With r²SCAN, we obtain for LiCmF4 [I41/a] an atomic volume of 13.0 Å^3/atom.
Calculations on hexagonal ErPtAs [P6$_3$/mmc, no. 194] with r²SCAN yield an atomic volume of 19.6 Å^3/atom.
With r²SCAN+rVV10, we obtain for triclinic CdSb$_2$H$_4$F$_{16}$ [P$\bar{1}$, no. 2] an atomic volume of 12.0 Å^3/atom.
Calculations on SrMnO(BO3) [Pnma] with r²SCAN+U yield an atomic volume of 11.8 Å^3/atom.
Calculations on triclinic Tm$_2$Te$_4$SO$_{14}$ [P$\bar{1}$, no. 2] with r²SCAN yield an atomic volume of 14.1 Å^3/atom. As measured, it has a volume of 14.01 Å³/atom (100 K, diffraction).
Calculations on C12H16Cl4CuN2 [C2/c] with r²SCAN+rVV10 yield an atomic volume of 11.0 Å^3/atom.
With r²SCAN, we obtain for orthorhombic Sc$_3$Mg$_2$Co [Cmmm, no. 65] an atomic volume of 21.9 Å^3/atom.
With r²SCAN, we obtain for tetragonal Y$_5$AgZn$_2$ [I4/mcm, no. 140] an atomic volume of 26.0 Å^3/atom.
With r²SCAN, we obtain for orthorhombic UPu$_2$N$_4$ [Pbam, no. 55] an atomic volume of 14.8 Å^3/atom.
With r²SCAN+rVV10, we obtain for cubic Fr$_2$YbInI$_6$ [Fm$\bar{3}$m, no. 225] an atomic volume of 46.4 Å^3/atom.
With r²SCAN, we obtain for orthorhombic CaMgAg$_6$ [Pmm2, no. 25] an atomic volume of 18.9 Å^3/atom.
With r²SCAN+rVV10, we obtain for orthorhombic Li$_2$Tl$_3$Br$_5$ [Immm, no. 71] an atomic volume of 27.8 Å^3/atom.
Calculations on rhombohedral Ag$_3$Pd$_3$Te$_8$ [R$\bar{3}$m, no. 166] with r²SCAN+rVV10 yield an atomic volume of 27.0 Å^3/atom.
Calculations on tetragonal Fe$_4$Pd$_{15}$Bi [P4/mmm, no. 123] with r²SCAN yield an atomic volume of 15.0 Å^3/atom.
With r²SCAN+rVV10, we obtain for triclinic C$_{10}$H$_{22}$O$_2$Sn [P$\bar{1}$, no. 2] an atomic volume of 8.4 Å^3/atom.
With r²SCAN, we obtain for SrCuGa2Al [I-4m2] an atomic volume of 19.7 Å^3/atom.
Calculations on triclinic C$_{18}$H$_{18}$N$_4$O$_4$ [P$\bar{1}$, no. 2] with r²SCAN+rVV10 yield an atomic volume of 9.0 Å^3/atom. Experimentally, it has a volume of 9.46 Å³/atom (120 K, diffraction).
Calculations on cubic LiBa$_4$Bi$_3$O$_{12}$ [Im$\bar{3}$m, no. 229] with r²SCAN yield an atomic volume of 15.4 Å^3/atom.
With r²SCAN, we obtain for tetragonal TiIr$_4$Al$_5$ [P4/mmm, no. 123] an atomic volume of 14.0 Å^3/atom.
Calculations on tetragonal YNi$_2$Al$_2$ [I4/mmm, no. 139] with r²SCAN yield an atomic volume of 16.2 Å^3/atom.
With r²SCAN, we obtain for YScNi2 [P4/mmm] an atomic volume of 17.3 Å^3/atom.
With r²SCAN, we obtain for Hf2CoPt [Cmcm] an atomic volume of 17.5 Å^3/atom.
Calculations on tetragonal CsKCd$_2$F$_6$ [P4/mmm, no. 123] with r²SCAN yield an atomic volume of 17.4 Å^3/atom.
Calculations on K3CeSn2Se6 [C2/m] with r²SCAN+rVV10 yield an atomic volume of 29.4 Å^3/atom.
With r²SCAN, we obtain for monoclinic Ag$_2$Mg(SeO$_3$)$_2$ [C2/m, no. 12] an atomic volume of 13.0 Å^3/atom.
With r²SCAN, we obtain for tetragonal NbV$_2$Rh [P4$_2$/mmc, no. 131] an atomic volume of 14.7 Å^3/atom.
With r²SCAN, we obtain for trigonal Ta$_2$Rh$_3$Zn [P$\bar{3}$m1, no. 164] an atomic volume of 15.0 Å^3/atom.
Calculations on orthorhombic CsBa$_2$PuO$_5$ [Immm, no. 71] with r²SCAN+U yield an atomic volume of 20.0 Å^3/atom.
With r²SCAN, we obtain for triclinic MgCd$_3$(SeO$_3$)$_4$ [P$\bar{1}$, no. 2] an atomic volume of 14.7 Å^3/atom. Measurements on it find a volume of 14.72 Å³/atom (298 K, diffraction).
Calculations on monoclinic CePSe [C2/m, no. 12] with r²SCAN yield an atomic volume of 24.1 Å^3/atom.
With r²SCAN, we obtain for tetragonal ZrRh$_2$Al$_5$ [I4/mmm, no. 139] an atomic volume of 15.5 Å^3/atom.
Calculations on monoclinic YNi$_2$PaO$_6$ [P2$_1$/c, no. 14] with r²SCAN+U yield an atomic volume of 12.7 Å^3/atom.